[rVV10] SnIn2MgO6 (P-3m1) (remark: without LO-TO splitting): highest Γ-point phonon frequency = 635 cm-1
[GGA-PBEsol] rhombohedral GeTe, shear strain of +1.5% between the [0001] and [1-100] directions (remark: without LO-TO splitting): highest Γ-point phonon frequency = 121 cm-1 [observed: unstrained GeTe (rhombohedral ferroelectric, R3m): highest zone-centre phonon 127 cm⁻¹ (Raman scattering)]
[HSE06] Ga3Nb (I4/mmm), +0.8% strain applied along the [001] axis (remark: without LO-TO splitting): highest Γ-point phonon frequency = 250 cm-1
[SevenNet-l3i5 (machine-learned potential)] Cd2AgSc (Fm-3m), -0.8% (111) biaxial strain (remark: without LO-TO splitting): highest Γ-point phonon frequency = 163 cm-1
[PET-OMat-S (machine-learned potential)] ordered Hf0.5Ti0.5Ge2 (Amm2) (remark: without LO-TO splitting): highest Γ-point phonon frequency = 243 cm-1
[PET-OMat-S+D3(BJ) (machine-learned potential)] InScGaN3 (Imm2) (remark: without LO-TO splitting): highest Γ-point phonon frequency = 570 cm-1
[GGA-PBEsol] MoSi (Pm-3m) (remark: without LO-TO splitting): highest Γ-point phonon frequency = 289 cm-1
[GGA-PBEsol] IrKSe2 (R3m) (remark: without LO-TO splitting): highest Γ-point phonon frequency = 221 cm-1
[GGA-PBEsol] Zr2Mg3 (R-3m), +3% biaxial strain parallel to (0001), zero out-of-plane strain (remark: without LO-TO splitting): highest Γ-point phonon frequency = 230 cm-1
[HSE06] Sc3S2 (R-3m) (remark: without LO-TO splitting): highest Γ-point phonon frequency = 339 cm-1
[r2SCAN+D3(BJ)-ATM] IrCsTe2 (P-3m1) (remark: without LO-TO splitting): highest Γ-point phonon frequency = 177 cm-1
[GGA-PBEsol] AuCaP (P6_3/mmc) (remark: without LO-TO splitting): highest Γ-point phonon frequency = 255 cm-1
[GFN1-xTB (tight binding)] AgBr3 (R-3m) (remark: without LO-TO splitting): highest Γ-point phonon frequency = 201 cm-1
[GGA-PBEsol] Mg2Pb3S3Se2 (R-3m), +2% biaxial strain in the (10-10) plane, other dimensions held (remark: without LO-TO splitting): highest Γ-point phonon frequency = 284 cm-1
[PET-OMAD-S (machine-learned potential)] In3N2P (I-4m2) (remark: without LO-TO splitting): highest Γ-point phonon frequency = 484 cm-1
[GGA-PBEsol] davemaoite (CaSiO3) (Pm-3m), under uniaxial strain of +2% in the [001] direction, other dimensions fixed (remark: without LO-TO splitting): highest Γ-point phonon frequency = 726 cm-1
[PET-OMAD-S (machine-learned potential)] InPdRuMg (F-43m), -2.4% biaxial strain parallel to (111), zero out-of-plane strain (remark: without LO-TO splitting): highest Γ-point phonon frequency = 309 cm-1
[PET-MAD-S 1.6 (machine-learned potential)] InAlAsBi (P222_1), in the unit cell of InAlAsSb (remark: without LO-TO splitting): highest Γ-point phonon frequency = 343 cm-1
[PET-OMat-S (machine-learned potential)] CoLaP (I4_1md), in the unit cell of LaRhP (remark: without LO-TO splitting): highest Γ-point phonon frequency = 258 cm-1
[r²SCAN] GeSi6C (P3m1) (remark: without LO-TO splitting): highest Γ-point phonon frequency = 645 cm-1
[r²SCAN] La6MnZnN2 (I4/mmm), +2.4% biaxial strain in the (110) plane, other dimensions held (remark: doubtful; without LO-TO splitting): highest Γ-point phonon frequency = 315 cm-1
[SevenNet-l3i5 (machine-learned potential)] Hf2TiZr6Ag3 (Cmmm), +3% biaxial strain in the (001) plane (remark: without LO-TO splitting): highest Γ-point phonon frequency = 193 cm-1
[SevenNet-0 (machine-learned potential)] Heusler SnRh2Mn (remark: without LO-TO splitting): highest Γ-point phonon frequency = 171 cm-1
[r²SCAN] Fr4CuBr3 (Cmmm) (remark: without LO-TO splitting): highest Γ-point phonon frequency = 78 cm-1